Calculated properties

Calculations on CsNaCu<sub>2</sub>Se<sub>2</sub> (space group #164) with r2SCAN yield a magnetic moment per atom of 0.00 μB per atom.
Calculations on AgScSe<sub>2</sub> (space group #166) with r²SCAN+D4 yield a V/N of 21.7 A^3/atom.
Calculations on LiV<sub>2</sub>S<sub>4</sub> (space group #58) with r2SCAN yield a ΔE<sub>f</sub> of -1.23 eV per atom.
With r2SCAN, we obtain for Zr3Co (space group Cmcm) (no spin) a bulk modulus K of 101 GPa.
Calculations on alpha-RuP4 (space group P21/c) with PBE yield a bulk modulus K of 149 GPa.
With PBE, we obtain for CsYSe<sub>2</sub> (space group #194) a V/N of 32.9 A^3/atom.
With a test of r²SCAN's magnetic order (no splitting calculated), we obtain for LiRe<sub>2</sub>O<sub>6</sub> (space group #136) an average altermagnetic spin splitting (HSE06) of 0.000 eV.
With HSE06, we obtain for Li<sub>2</sub>Cu<sub>2</sub>Co<sub>5</sub>O<sub>10</sub> (space group #164) a bandgap calculated with the HSE06 hybrid functional of 0.00 eV.
Calculations on Cu<sub>3</sub>BI<sub>6</sub> (space group #5) (spin polarisation off) with HSE06+D3 yield a calculated energy gap of 2.52 eV.
When ScSe (Fm-3m) is measured, the volume is 20.09 Å³/atom (diffraction). Calculations on rock-salt ScSe (space group Fm-3m) with PBE yield a V/N of 20.5 A^3/atom.
With r²SCAN+U fit to orders, we obtain for CoFeF<sub>6</sub> (space group #10) (transition: Néel) a Curie-Weiss temperature from energy mapping of -834 K, a spin-wave bandwidth from exchange constants fitted to magnetic orderings of 108 meV and a magnon velocity v<sub>m</sub> by energy-mapping analysis of 30.6 km s⁻¹.
With r2SCAN, we obtain for LiMoN<sub>2</sub>F<sub>4</sub> (space group #82) a magnetic moment per atom of 0.00 μB per atom.